Computed values

crystal	symmetry	system	functional	remark	computed band gap [eV]	measured
BaCrSO	P2₁/m	-	HSE06	doubtful	1.82	-
CaIn₂PbBr₆	R3	-3% uniaxial strain along [0001]	sX-LDA	-	3.28	-
AuBiAs	P3m1	-	r2SCAN	-	0.00	-
Ba₃Lu₄O₉	R32	+5.4% shear strain between [11-20] and [1-100]	PBEsol	-	3.14	unstrained Ba3Lu4O9 (R3): band gap = 5.64 eV (powder, diffuse reflectance)
V₄RhAu₃	I4/mmm	-	HSE06	-	0.00	-
CaAl	P6₃/mmc	-	HSE06	-	0.00	-
HfScRh₂Cu₂Si₄	C222	-	HSE06	-	0.00	-
MgSc₂GeO₆	P-3m1	-0.8% biaxial strain in the (0001) plane	M05-2X	-	4.18	-
rock-salt NaCl	-	+2.4% biaxial strain in the (110) plane, other dimensions held	QSGW	-	9.19	unstrained NaCl (Fm-3m): band gap = 8.6 eV (298 K)
Li₇O₂Cl₃	I4/mmm	at 1.5 GPa	DD-RSH-CAM	-	8.81	-
V₄C₂SSe	P-6m2	on the lattice of Ti4C2SSe	HSE06	-	0.00	-
Ti6CSb2	P-62m	-	r²SCAN+SOC	-	0.00	-
GaAlNP	Pmc2₁	-	r2SCAN	-	0.58	-
ScHfZnCd	P4mm	-	HSE06	-	0.00	-
Ca₃Cd₂Cu₂As₄	P-3m1	-1.5% biaxial strain in the (11-20) plane	HSE06	-	0.85	-
Ca₃MoO₆	C2/m	-	LDA	-	2.37	-
InGaAlSb₃	P3m1	-	HSE06	-	0.54	-
Ta₂Ru	P4/mmm	-	PBEsol+DMFT	-	0.00	-
tetragonal PbTiO3	P4mm	+1.2% shear strain between [100] and [001]	HSE06	-	2.98	-
Mg₂CdZn₂O₅	R-3m	-0.75% uniaxial strain along [1-100]	HSE06	-	3.15	-
CaZnOS	P6₃mc	+1.5% uniaxial strain along [11-20], other dimensions held	LDA+U	-	2.64	unstrained CaZnOS (hexagonal, P63mc): band gap = 3.7 eV
tetragonal scheelite BiVO₄	-	-	HSE06	-	3.17	-
In₂Al₂As₃Sb	R3m	+3% uniaxial strain along [1-100], other dimensions held	HSE06	-	0.00	-
Al5N4Sb	R3m	-	HSE06	-	0.00	-